Calculated properties

GGA-PBEsol run on stannite-type CZGSe finished: second-order elastic constant C44 = 40.29 GPa, Poisson's ratio (Voigt–Reuss–Hill average) = 0.320, speed of sound (longitudinal, polycrystalline) = 4.375 km/s, transverse acoustic velocity v_T in polycrystalline form = 2.252 km/s, Debye temperature from elastic wave velocities = 270.4 K [observed: Debye temperature 260 K (polycrystal, from elastic constants, from ultrasonic pulse-echo speeds of sound)]
PBE+D3(BJ) run on PtHfSe4 in No. 10 finished: volume per atom = 22.4 Å3/atom
PET-OMat-S (machine-learned potential) run on InPdSi in No. 107 finished: volume per atom = 18.3 Å3/atom
PBE+D3(BJ) run on zirconium chloronitride in No. 166, 3 GPa finished: a = 3.576 Å, c = 26.49 Å, density = 4.776 g/cm^3, mean nearest-neighbour (NN) spacing = 2.319 Å, shortest N nearest-neighbour distance = 2.114 Å, maximum first-shell bond length around nitrogen = 2.166 Å [observed: ZrNCl (R-3m) at ambient pressure: a = 3.605, c = 27.672 Å (single crystal, single-crystal X-ray diffraction)]
GGA-PBE run on NaK4Cl5 in No. 166, (0001) biaxial strain, ε = -1.2% finished: a = 4.353 Å, c = 54.88 Å, density = 1.972 g/cm^3, mean nearest-neighbour (NN) spacing = 3.090 Å, shortest K nearest-neighbour distance = 3.151 Å, maximum first-shell bond length around potassium = 3.152 Å
SevenNet-0+D3(BJ) (machine-learned potential) run on MgGeO3 in R32 finished: lowest optical phonon frequency at Γ (imaginary shown as negative) = 199.7 cm⁻¹
GGA-PBEsol run on SiGe in No. 187, uniaxial strain ε = +1% along [11-20] finished: lowest optical phonon frequency at Γ (imaginary shown as negative) = 65.16 cm⁻¹
HSE run on strontium titanium oxide in No. 99 finished: calculated band gap E_g = 3.24 eV [observed: SrTiO3 (cubic perovskite, Pm-3m): band gap 3.2 eV]
PBE0@PBE run on Mg2GeHfO6 in No. 146 finished: calculated E_g (direct) = 6.631 eV
vdW-DF-cx run on boron nitride in No. 194, (0001) in-plane biaxial strain of +2%, no out-of-plane cell relaxation finished: strain energy per atom = 22.51 meV atom⁻¹, average of the two in-plane principal stresses (tension taken as positive) = 19.84 GPa
GGA-PBEsol run on Zn4MgO5 in No. 82, (001) biaxial strain, ε = +2% finished: a = 7.352 Å, c = 4.414 Å, density = 5.092 g/cm^3, mean nearest-neighbour (NN) spacing = 1.976 Å, shortest Zn nearest-neighbour distance = 1.978 Å, maximum first-shell bond length around zinc = 1.985 Å
MACE-MPA-0 (machine-learned potential) run on SnIn3Cu4 in No. 25 finished: incompressibility = 66 GPa
SCAN run on AlGa3TlN5 in No. 160 (remark: doubtful: the gap is so narrow that the bands may be crossed or inverted) finished: calculated E_g (direct) = 0.019 eV
GGA-PBEsol run on SnCdLi2S4 in No. 31, (001) biaxial strain, ε = +2.4% finished: electron effective mass m* = 0.25 mₑ
DFT-LDA run on Hf3GeO8 in No. 215 finished: volume per atom = 10.3 Å3/atom
r²SCAN run on ScKSiO4 in No. 173, at the lattice parameters of KAlSiO4 finished: calculated E_g (direct) = 5.068 eV